## cubic NbTiBaLiO₆ (F4̄3m)
GGA-PBEsol results
heat of formation: -2.88 eV/atom

## Sc2PBr (P4/mmm)
LDA results
remark: doubtful
electronic DOS in a window of about ±0.4 eV centered on the Fermi energy: 0.913 states/eV per atom

## rutile-type IrO₂
SCAN results
mean atomic volume: 10.6 Å3/atom
experiment: volume = 10.68 Å³/atom (diffraction)

## tetragonal VTiBa₂O₆ (P4/mmm)
LAK results
electronic DOS in a window of about ±0.2 eV centered on the Fermi energy: 0.199 states/eV per atom
DOS spin polarization near EF: 100 %
maximum atom-resolved spin moment: 1.038 μ_B

## alumotantite (TaAlO₄), -0.8% (010) biaxial strain
GGA-PBEsol results
lowest optical phonon frequency at Γ (imaginary shown as negative): 89.93 cm^-1

## tetragonal Ru₂SnPb₃O₉ (P4/mmm), +1.5% (001) biaxial strain
GGA-PBEsol results
strain perpendicular to the (001) plane: -0.942 %

## trigonal Sc₂Ge₂Te₅ (P3̄m1)
rev-vdW-DF2 results
theoretical electronic band gap: 0.63 eV

## TiZrCN (P4/mmm), -1.5% uniaxial strain along [100]
GGA-PBEsol results
remark: without LO-TO splitting
highest-frequency Γ mode without LO–TO splitting: 632 cm^-1

## MoTaTe4 (P-6m2)
rev-vdW-DF2 results
density ρ: 8.356 g/cm^3
mean NN distance: 2.768 Å
unit-cell edge length a: 3.606 Å
lattice parameter c: 13.89 Å
average distance from the Ta site to its 6 nearest neighbors: 2.791 Å

## cubic ZrCl (F4̄3m)
GGA-PBEsol results
remark: doubtful: it includes the strain energy of another functional's geometry
heat of formation: -0.31 eV/atom
experiment: ZrCl (R-3m): formation enthalpy = -63 kcal/mol (single crystal, 298.15 K)

## ReMn5Pt2 (Amm2), -2.4% uniaxial strain along [001]
GGA-PBEsol results
electronic DOS in a window of about ±0.2 eV centered on the Fermi energy: 0.560 states/eV per atom
strain energy Es: 9.567 meV atom⁻¹
uniaxial stress (tension positive): -10.40 GPa

## trigonal W₂SSeTe₂ (P3m1), -3% (0001) biaxial strain
LDA results
average electron effective mass: 0.44 mₑ

## 3C-SiC
WC results
average electron effective mass: 0.28 mₑ
experiment: electron mass = 0.31 m_e (zincblende)

## β-Li₃PO₄
GGA-PBE results
theoretical electronic band gap: 5.92 eV
experiment: Li3PO4 (γ, Pnma): band gap = 8.0 eV (single crystal)

## WAlN2 (P3m1)
r²SCAN results
electronic DOS in a window of about ±0.2 eV centered on the Fermi energy: 0.668 states/eV per atom
⟨vF⟩: 2.374 10⁵ m/s

## MoSeTe, sheet, +1.2% uniaxial strain in its plane, at right angles to a shortest lattice vector
GGA-PBE results
resulting in-plane strain in the transverse direction: -0.256 %

## hexagonal Pt₅Ba (P6/mmm), -0.5% (0001) biaxial strain
LAK results
electronic DOS in a window of about ±0.2 eV centered on the Fermi energy: 0.618 states/eV per atom
strain energy Es: 0.689 meV atom⁻¹
mean in-plane stress (negative in compression): -0.885 GPa

## CdCoCl4 (C2/m), +1.2% biaxial strain in the (100) plane
rev-vdW-DF2 results
distance from Co to its farthest first-shell neighbor: 2.467 Å
strain perpendicular to the (100) plane: -1.019 %

## Re2S2SeTe, sheet
r²SCAN results
remark: doubtful
work function Φ: 3.85 eV

## cubic AlB₃Sb₄ (P4̄3m)
LDA results
remark: doubtful: the gap is so narrow that the bands may be crossed or inverted
theoretical min. direct gap: 0.080 eV

## cubic ZrNbPb₂O₆ (Fm3̄m)
GGA-PBE results
mean atomic volume: 14.2 Å3/atom

## strontiofluorite (SrF₂), 6 GPa
GW (G0W0 from PBE) results
theoretical electronic band gap: 10.35 eV

## VOF (R-3)
GGA-PBEsol results
maximum atom-resolved spin moment: 1.832 μ_B

## HfPtSi2 (Pmmm), on the lattice of TiPtSi2
AM05 results
electronic DOS in a window of about ±0.2 eV centered on the Fermi energy: 0.436 states/eV per atom
⟨vF⟩: 5.828 10⁵ m/s

## ZrSnSe4, sheet
r²SCAN results
work function Φ: 6.14 eV

## hexagonal Al₂Ni₂ZrHf (P6̄2m)
PET-OMat-S (machine-learned potential) results
elastic stiffness constant C44: 94.21 GPa
νH: 0.306
polycrystalline longitudinal elastic wave velocity vl: 5.247 km s⁻¹
S-wave velocity of the polycrystalline material: 2.774 km s⁻¹
Debye temperature (elastic): 367.7 K

## orthorhombic NbTiGe₄ (F222)
GGA-PBE results
electronic DOS in a window of about ±0.2 eV centered on the Fermi energy: 0.356 states/eV per atom

## WSe₂, atomically thin sheet, uniaxially strained in-plane by +1.5%, normal to a shortest lattice vector
GFN1-xTB (tight binding) results
strain energy Es: 2.823 meV atom⁻¹
uniaxial stress as force per unit width (positive for tension): 1.854 N/m

## IrMoO5 (Amm2)
GGA-PBE results
electronic DOS in a window of about ±0.2 eV centered on the Fermi energy: 0.268 states/eV per atom

## cubic LiLa (Pm3̄m), in the unit cell of LaMg
GGA-PBE results
electronic DOS in a window of about ±0.2 eV centered on the Fermi energy: 1.689 states/eV per atom
⟨vF⟩: 3.294 10⁵ m/s

## monoclinic Ge₃Si₃N₈ (Cc), +1.5% (001) biaxial strain
GGA-PBE results
remark: doubtful
harmonic average of the effective mass of holes over crystal directions: 1.439 mₑ

## monoclinic Pt₃TaS₆Se₂ (P2/m)
GFN1-xTB (tight binding) results
remark: doubtful: the average over energy may be far from the value at the Fermi level itself, and can even change the other way
electronic DOS in a window of about ±0.4 eV centered on the Fermi energy: 0.355 states/eV per atom